First-principles data

Crystal & Symmetry & Case & measured & Functional & Atomic volume [Å3/atom] \\
\hline
In6PAs3Sb2 & P3m1 & - & - & SevenNet-0 (machine-learned potential) & 25.0 \\
potassium tantalate & Pm$\bar{3}$m & +1.6% biaxial strain in the (111) plane & unstrained KTaO3 (Pm-3m): volume = 12.69 Å³/atom (298 K, diffraction) & DFT (PBE) & 13.1 \\
La$_2$TiVO$_6$ & Fm$\bar{3}$m & - & - & DFT (r2SCAN) & 12.1 \\
MoVS2Te2 & P3m1 & -0.75% uniaxial strain along [1-100] & - & PBE+D3(BJ) & 20.3 \\
VSnS$_2$Se$_2$ & P3m1 & +0.8% biaxial strain in the (0001) plane & - & rev-vdW-DF2 & 21.9 \\
TaNbS$_4$ & P$\bar{6}$m2 & - & - & PBE+D3(BJ) & 18.8 \\
rock-salt niobium carbide & Fm$\bar{3}$m & at 4.5 GPa & NbC (Fm-3m) at ambient pressure: volume = 11.16 Å³/atom (diffraction) & BLYP & 11.5 \\
nickel oxide & R$\bar{3}$m & - & NiO (Fm-3m): volume = 9.12 Å³/atom (diffraction) & CHGNet 0.3.0 (machine-learned potential) & 9.4 \\
alpha-copper gallium oxide & - & - & volume = 11.32 Å³/atom (diffraction) & PET-OMAD-S (machine-learned potential) & 10.9 \\
MgCd$_2$Se$_3$ & P3m1 & P3m1 order with 33% unlike pairs & - & DFT (PBE) & 28.8 \\
PtP2SnSe6 & C2 & -0.5% uniaxial strain along [001] & - & rev-vdW-DF2 & 26.1 \\
RuNbMo$_2$O$_{10}$ & P4mm & - & - & PET-OMat-S (machine-learned potential) & 14.0 \\
zinc-blende SiGe & - & - & - & GFN1-xTB (tight binding) & 23.1 \\
CdI2-type zirconium ditelluride & - & - & - & rVV10 & 31.4 \\
KBaTiNbO$_6$ & F$\bar{4}$3m & - & - & MACE-MPA-0 (machine-learned potential) & 13.2 \\
In3Ga4AlSe8 & P3m1 & - & - & PBE+D3(BJ) & 26.2 \\
rock-salt ScN & Fm-3m & - & volume = 10.94 Å³/atom (diffraction) & TPSS & 11.5 \\
Ti$_3$P$_2$Te$_3$ & P$\bar{6}$2m & - & - & DFT (PBE) & 20.1 \\
ZrTiSi$_4$ & C2/m & +1% biaxial strain in the (010) plane & - & DFT (PBEsol) & 15.3 \\
FeCoAgPb & F$\bar{4}$3m & at 3 GPa & - & EAM (force field) & 16.7 \\
HfSi3C2Ge2 & P3m1 & - & - & rVV10 & 15.5 \\
HfZrTiSiO$_8$ & I$\bar{4}$m2 & - & - & MACE-MPA-0 (machine-learned potential) & 11.9 \\
AlAg & P4/mmm & - & AlAg (R-3m): volume = 17.18 Å³/atom (diffraction) & PET-OMAD-S (machine-learned potential) & 16.3 \\
CoIrSi$_4$ & R$\bar{3}$m & - & - & DFT (PBE) & 14.2 \\